{"formula": "Zr2PtSi2", "sg": "Immm, No. 71", "xc": "DFT-r2SCAN", "cell volume per atom [Å³/atom]": 16.9}
{"formula": "nitratine (sodium nitrate)", "xc": "DFT-r2SCAN", "elastic shear modulus [GPa]": 16, "E [GPa]": 41, "expt.": "shear modulus = 12 GPa (nitratine, single crystal, 298 K, isotropic average)"}
{"formula": "NiGa5", "sg": "I4/mcm, No. 140", "case": "element: Ga", "xc": "r2SCAN, harmonic", "1D u_rms(Ga) at 298 K (r2SCAN) [Å]": 0.106}
{"formula": "Mg2CdZn2Te5", "sg": "I-4m2, No. 119", "xc": "r2SCAN+rVV10", "ΔHf [eV per atom]": -0.71}
{"formula": "ScTe4", "sg": "P4/mcc", "xc": "r2SCAN+rVV10", "MFP below which phonons contribute 50% of κ_lat at 300 K (r²SCAN, BTE) [nm]": 31.7, "four-phonon scattering rate of heat-carrying phonons normalized to their total rate at 300 K (Boltzmann equation, r2SCAN functional) [%]": 8.9}
{"formula": "Gd3GaO6", "sg": "Cmc21", "xc": "DFT-r2SCAN", "fully quasi-harmonic mean linear thermal expansivity at T = 300 K computed with r2SCAN [ppm/°C]": 8.9, "degree of cancellation of the positive thermal expansivity contribution by negative-γ phonon modes at T = 300 K (r2SCAN meta-GGA) [%]": 0.00, "expt.": "linear thermal expansion coefficient = 9.76 10⁻⁶/K (polycrystal, 298 to 1273 K, high-temperature X-ray diffraction)"}
{"formula": "yttrium oxyorthogermanate (Y2GeO5)", "sg": "C2/c, No. 15", "xc": "r2SCAN+rVV10", "bulk modulus [GPa]": 79}
{"formula": "YZr2N3", "sg": "I4/mmm, No. 139", "xc": "DFT-r2SCAN", "phonon-limited resistivity at 300 K along the most conductive direction (r2SCAN) [μΩ·cm]": 21.05}
{"formula": "W2GaC(10-10)", "sg": "P6_3/mmc, No. 194", "xc": "DFT-r2SCAN", "E_vac − EF [eV]": 4.17}
{"formula": "TbPdIn", "sg": "P-62m, No. 189", "xc": "r2SCAN, with independent particles", "Im(ñ) of the film at 193 nm": 1.69, "193 nm refractive index (RI) of the film": 1.16, "absorber thickness for OD = 3 at λ = 193 nm [nm]": 66}
{"formula": "GaSn2Bi", "sg": "I-42d", "xc": "r2SCAN+rVV10", "ΔHf [eV per atom]": 0.05}
{"formula": "Li5Sr2Al5", "sg": "P-6m2, No. 187", "xc": "r2SCAN+rVV10", "bulk modulus [GPa]": 34}
{"formula": "murdochite-type Ni6MnO8", "xc": "HSE06, on the structure from r2SCAN+U", "clamped-ion dielectric permittivity ε(∞)": 5.00}
{"formula": "LuCrO4", "sg": "I4_1/amd, No. 141", "case": "gap: own, wavelength: 193, period: 100, width: 30, height: 150", "xc": "Meep, on r2SCAN+U", "ER of the wire-grid polarizer (WGP) at 193 nm [dB]": 36.4, "TM transmittance of the wire-grid polarizer at 193 nm [%]": 28}
{"formula": "CaAl2P2", "sg": "P6_3/mmc, No. 194", "xc": "r2SCAN+rVV10", "ΔHf [eV per atom]": -0.89}
{"formula": "BiSb2Te3", "sg": "P-3m1, No. 164", "xc": "HSE06+D3", "ΔHf [eV per atom]": -0.15}